First-principles data

Formula; Symmetry; Case; Method; Remark; Result; experiment
MgMnSe₂; P4̄m2; under 1 GPa pressure; SevenNet-l3i5 (machine-learned potential); -; V/N 25.9 Å³ per atom; -
CuInSn; I4mm; under 2 GPa pressure; DFT (r2SCAN); doubtful; "electronic density of states near the Fermi level (within about 0.2 eV) 0.449 states/eV per atom; Fermi velocity averaged over the Fermi surface 9.854 10⁵ m/s"; -
AgGeLa₃S₇; P6₃; -; DFT-PBE; -; calculated smallest valence-to-conduction band gap at the same k-point 2.033 eV; band gap = 2.5 eV (hexagonal)
Co₄Gd₁₃Mg₇; R3m; -; PBE+U; -; magnetic moment 4.10 Bohr magnetons per atom; -
Ag₂Au₂NaP₄; P3̄m1; -; DFT-PBEsol; -; electronic density of states near the Fermi level (within about 0.2 eV) 0.398 states/eV per atom; -
cubic hafnium dioxide; Fm3̄m; -; DFT (LDA); -; "Hill-averaged shear modulus G_H 127.6 GPa; Hill-averaged Young's modulus 333.8 GPa; elastic modulus C11 624.4 GPa; elastic modulus C44 78.25 GPa; ν_VRH 0.308"; "HfO2 (P21/c): shear modulus = 109.2 GPa (powder, sonic resonance at room temperature); HfO2 (phase not stated): Young's modulus = 220 GPa, Poisson's ratio = 0.25 (bulk value)"
β′-AgZn; Pm-3m; +1% uniaxial strain along [111]; DFT (LDA); -; V/N 14.7 Å³ per atom; unstrained AgZn (Pm-3m): volume = 15.72 Å³/atom (diffraction)
S₄SnTi; Imma; applied [010]–[001] shear of +5.4%; AM05; -; "strain energy 6.172 meV atom⁻¹; τ 1.682 GPa"; -
C₅GeSi₄; I4̄m2; under uniaxial strain of +2.4% in the [110] direction; GFN1-xTB (tight binding); -; effective mass of electrons 0.42 mₑ; -
S₂Sb₂Te; I4₁md; -; r2SCAN+D3(BJ); -; effective mass of electrons 1.32 mₑ; -
Fe6CoPt; P4/mmm; -0.5% biaxial strain in the (001) plane; PET-OMat-S (machine-learned potential); -; "strain energy 0.308 meV atom⁻¹; half-trace of the in-plane stress tensor (compression negative) -0.790 GPa"; -
S₇Se₃Sn₅; P3m1; P3m1 chemical order, 30% hetero-pairs; r2SCAN+D3(BJ); -; V/N 23.9 Å³ per atom; -